DFT results

Compound, Symmetry, System, Theory, Remark, Compression modulus [GPa], experimental value
Pt₇Ti, No. 187, -, EAM (force field), -, 246, -
F₆NaTa, No. 132, -, PET-MAD-S 1.6 (machine-learned potential), -, 32, F6NaTa (Fm-3m): bulk modulus 14.47 GPa (high-pressure powder diffraction)
Ni₅Sn₂, No. 123, at the lattice parameters of Pt₅Sn₂, PBEsol, -, 29, -
Ti5Ni3, Im-3m, -, PET-OMat-S (machine-learned potential), -, 135, -
Bi2InGaC2O2, P3m1, on the lattice of Y2InGaC2O2, r2SCAN, -, 185, -
Rh3Co2, R-3m, -, MACE-MPA-0 (machine-learned potential), -, 244, -
CrMo₂N, No. 194, -, SevenNet-0 (machine-learned potential), -, 269, -
B6P2AsSb3, P3m1, -, r2SCAN, -, 125, -
CoMn, No. 65, -, MEAM (force field), not the ground state, 174, -
Ta2NbW5, Cmmm, -, PET-OMAD-S (machine-learned potential), -, 245, -
PSc₂Se, No. 59, at the lattice parameters of Sc₂AsSe, PBEsol, -, 79, -
AsBTi₂, No. 63, -, PET-OMAD-S (machine-learned potential), -, 124, -
Li₂N₂Th, No. 164, -, PBEsol, -, 120, -
InLa₂Ni₄Si₃, No. 115, -, MACE-MPA-0 (machine-learned potential), -, 98, -
Ti4N3, R-3m, -, GFN1-xTB (tight binding), -, 218, -
Cs₃FO₄Se, No. 140, -, SevenNet-0 (machine-learned potential), -, 20, -